Calculated properties

Task: estimate the DFT-HSE06 result for HgPt2I6 (P-1).
Answer: computed band gap 1.63 eV

Task: estimate the DFT-r2SCAN result for CsIO3 (R3m).
Answer: computed band gap 3.51 eV
In experiments on it, the band gap is 4.2 eV (powder).

Q: What does DFT-r2SCAN give for orthorhombic Mg$_{2}$Al$_{2}$O$_{5}$ (Pna2$_{1}$, #33)?
A: The computed band gap is 4.43 eV.

Task: estimate the DFT-PBE result for CsRbAu2 (P4/mmm).
Answer: computed band gap 0.73 eV